Computed values

In6GaSb7 (R3m), +1.6% biaxial strain in the (0001) plane by PET-OMAD-S (machine-learned potential) => V/N 34.5 Å3/atom
HTT La2NiO4 by PET-OMat-S (machine-learned potential) => V/N 14.7 Å3/atom [observed: volume 13.52 Å³/atom (diffraction)]
BN2Sc (Pmm2) by r2SCAN+rVV10 => V/N 10.3 Å3/atom
ordered Sn0.25Si0.75O2 (C2), ε_biax = +3% in the (001) plane by rigid-ion Morse (force field) => V/N 15.9 Å3/atom
monoclinic NiP2 (C2/c), +1.6% biaxial strain in the (100) plane by DFT-LDA => V/N 14.1 Å3/atom [observed: unstrained NiP2 (C2/c): volume 14.50 Å³/atom (diffraction)]
CdO6Sn2Zn (Cm) by MACE-MPA-0+D3(BJ) (machine-learned potential) => V/N 13.1 Å3/atom
CFe4SnTi2 (P4/mmm), at p = 8 GPa by DFT (PBEsol) => V/N 11.1 Å3/atom
Pd5Si6 (C2/c), at p = 6 GPa by DFT (PBEsol) => V/N 13.9 Å3/atom